Computed values

DFT-r2SCAN gives intermetallic MgAg5In2 (I4/mmm) a mean atomic volume of 19 Å3/atom. DFT-r2SCAN predicts that calcium iridium nitride (Ca2IrN2) (I4/mmm) has a mean atomic volume of 16 Å3/atom. r²SCAN+rVV10 predicts that C7H3AgN2O2S (P2_1/c) has a mean atomic volume of 11 Å3/atom. DFT-r2SCAN predicts that intermetallic Fe2Ni8Ir (C2/m) has a mean atomic volume of 11 Å3/atom. DFT-r2SCAN gives intermetallic La3Mg2Ga (P-3m1) a mean atomic volume of 30 Å3/atom. r²SCAN+rVV10 gives cesium gallium hydride (CsGaH) (C2/m) a mean atomic volume of 27 Å3/atom. DFT-r2SCAN gives Ti8TaBi2 (C2/m) a mean atomic volume of 19 Å3/atom. r²SCAN+rVV10 predicts that C2H6Zn (P2_1/c) has a mean atomic volume of 9 Å3/atom. When it is measured, the volume is 10.61 Å³/atom (150 K, diffraction). DFT-r2SCAN gives intermetallic MgZr3Ti2 (P4/mmm) a mean atomic volume of 21 Å3/atom. r²SCAN+rVV10 predicts that sodium gadolinium chloride (Na3GdCl6) (R3) has a mean atomic volume of 26 Å3/atom. DFT-r2SCAN predicts that CuAg2Au (I4/mmm) has a mean atomic volume of 16 Å3/atom. DFT-r2SCAN gives intermetallic VNi6 (R-3m) a mean atomic volume of 11 Å3/atom. DFT-r2SCAN gives lanthanum magnesium cobalt boride (La2MgCo5B2) (P4/mbm) a mean atomic volume of 14 Å3/atom. r²SCAN+U predicts that sodium gallium chromium fluoride (Na2GaCrF8) (Cmmm) has a mean atomic volume of 12 Å3/atom. DFT-r2SCAN predicts that intermetallic HfNb3Cr8 (P3m1) has a mean atomic volume of 14 Å3/atom. r²SCAN+rVV10 predicts that PaHBr2 (R3m) has a mean atomic volume of 23 Å3/atom. r²SCAN+rVV10 predicts that rubidium sodium beryllium chloride (RbNa3Be4Cl12) (R32) has a mean atomic volume of 26 Å3/atom. r²SCAN+rVV10 gives cesium protactinium bromide (CsPaBr6) (R-3m) a mean atomic volume of 41 Å3/atom. r²SCAN+rVV10 gives strontium indium lead phosphide (Sr2InPbP) (P2_1/m) a mean atomic volume of 33 Å3/atom. DFT-r2SCAN predicts that intermetallic Sc4MgCuGa2 (R-3m) has a mean atomic volume of 19 Å3/atom. r²SCAN+rVV10 gives Sn4SbTe2S (P2/m) a mean atomic volume of 29 Å3/atom. r²SCAN+rVV10 predicts that barium zinc antimonide (BaZnSb2) (I4/mmm) has a mean atomic volume of 30 Å3/atom. DFT-r2SCAN predicts that intermetallic SrLaCu (Pmma) has a mean atomic volume of 36 Å3/atom. r²SCAN+rVV10 predicts that rubidium beryllium iodide (RbBeI3) (C2/m) has a mean atomic volume of 38 Å3/atom. DFT-r2SCAN gives calcium silver nitride (Ca6Ag3N) (P2_1/c) a mean atomic volume of 27 Å3/atom. r²SCAN+rVV10 gives Na2LiPaSe4 (P2/m) a mean atomic volume of 24 Å3/atom. DFT-r2SCAN gives intermetallic Pd2CuSn (Pmmn) a mean atomic volume of 15 Å3/atom. DFT-r2SCAN predicts that thallium chromium sulfide (TlCrS2) (P2_1/m) has a mean atomic volume of 22 Å3/atom. As measured, TlCrS2 (R3m) has a volume of 19.80 Å³/atom (diffraction). DFT-r2SCAN predicts that rubidium sodium osmium oxide (Rb3NaOs2O8) (P-3m1) has a mean atomic volume of 18 Å3/atom. DFT-r2SCAN gives intermetallic VPt12In3 (P4/mmm) a mean atomic volume of 16 Å3/atom. DFT-r2SCAN gives bismuth palladium neptunium oxide (Bi2PdNpO8) (C2/m) a mean atomic volume of 15 Å3/atom. r²SCAN+rVV10 gives CsBiCdCl6 (P312) a mean atomic volume of 35 Å3/atom.